Calculated properties

PBEsol run on LiSi (Immm, No. 71) finished: volume = 18.2 Å3/atom [experiment: LiSi (I41/a): volume 15.70 Å³/atom (293 K, diffraction)]
Vashishta (force field) run on high quartz (SiO2), uniaxial strain ∥ [0001]: +1% finished: volume = 13.4 Å3/atom [experiment: unstrained SiO2 (P6222): volume 13.23 Å³/atom (diffraction)]
SevenNet-0 (machine-learned potential) run on Ru11Mo (Pmm2, No. 25) finished: volume = 14.2 Å3/atom
PBE+D3(BJ) run on TaWSe4 (C2/m, No. 12) finished: volume = 20.5 Å3/atom
r2SCAN+rVV10 run on HfSSe (P21/m, No. 11), uniaxial strain ∥ [001]: +1.6% finished: volume = 24.1 Å3/atom
MACE-MPA-0 (machine-learned potential) run on BaPbZr2O6 (I-42m, No. 121) finished: volume = 15.0 Å3/atom
PBE run on Sc2HfSiO7 (Cm, No. 8) finished: volume = 13.4 Å3/atom
PBE run on beta-tin Si finished: volume = 15.3 Å3/atom [experiment: Si (Fd-3m): volume 20.02 Å³/atom (diffraction)]
PBEsol run on YB3O6 (Ibam, No. 72), ε_biax = +2.4% in the (100) plane finished: volume = 10.0 Å3/atom
PBEsol run on Nb4CN3 (Imm2), +2.4% uniaxial strain along [010] finished: volume = 10.9 Å3/atom
MACE-MPA-0 (machine-learned potential) run on Rb2CuSbCl6 (P-3m1, No. 164), under 6 GPa pressure finished: volume = 23.8 Å3/atom
PET-OMat-S (machine-learned potential) run on InGaAl8As10 (Cm), +2% biaxial strain in the (100) plane finished: volume = 24.8 Å3/atom
PET-OMAD-S (machine-learned potential) run on Ba2ZrSnO6 (Fm-3m, No. 225), uniaxial strain ∥ [111]: +0.75% finished: volume = 14.4 Å3/atom
MACE-MPA-0 (machine-learned potential) run on ordered Sn0.125Ge0.875 (Pmm2, No. 25) finished: volume = 24.8 Å3/atom
PBE+D3(BJ) run on ordered NbS0.25Se1.75 (P3m1, No. 156) finished: volume = 20.3 Å3/atom
PET-OMat-S (machine-learned potential) run on RuCu4 (R-3m, No. 166) finished: volume = 12.4 Å3/atom
PET-OMat-S (machine-learned potential) run on GaAlPAs (P3m1, No. 156) finished: volume = 22.2 Å3/atom
PBE+D3(BJ) run on Sn2GeC (Pmm2, No. 25) finished: volume = 21.4 Å3/atom
SevenNet-0 (machine-learned potential) run on ScAlO3 (R-3, No. 148) finished: volume = 10.3 Å3/atom [experiment: ScAlO3 (Pnma): volume 9.30 Å³/atom (293 K, diffraction)]
PBE+D3 run on In4Al2N3As3 (Pmm2, No. 25) finished: volume = 19.6 Å3/atom
rev-vdW-DF2 run on WBiI (P-6m2, No. 187) finished: volume = 25.5 Å3/atom
PBEsol run on Sr2HfSnO6 (Fm-3m, No. 225) finished: volume = 13.6 Å3/atom
r2SCAN+D3(BJ) run on CdIn2GeO6 (P-6m2, No. 187) finished: volume = 12.9 Å3/atom
rVV10 run on ZrPtS4 (C2/m, No. 12) finished: volume = 21.4 Å3/atom
PBE run on Ni3Cu3Sn2 (Pmm2, No. 25) finished: volume = 13.9 Å3/atom
SevenNet-l3i5 (machine-learned potential) run on simple cubic Bi (Pm-3m, No. 221) finished: volume = 35.2 Å3/atom [experiment: Bi (R-3m): volume 34.99 Å³/atom (4 K, diffraction)]
PET-OMat-S (machine-learned potential) run on Mo3P (I-42m, No. 121) finished: volume = 14.6 Å3/atom [experiment: volume 14.46 Å³/atom (173 K, diffraction)]
LDA run on HgTiO3 (Imma) finished: volume = 11.0 Å3/atom
SevenNet-0 (machine-learned potential) run on MgZn5O6 (P3m1) finished: volume = 12.4 Å3/atom
Tersoff (force field) run on GeSi2 (Cm), -2% uniaxial strain along [010] finished: volume = 20.6 Å3/atom
PBEsol run on ZrTi2N3 (P-3m1) finished: volume = 10.1 Å3/atom
PET-MAD-S 1.6+D3(BJ) (machine-learned potential) run on ordered Ti0.5Zr0.5O2 (P21, No. 4) finished: volume = 10.6 Å3/atom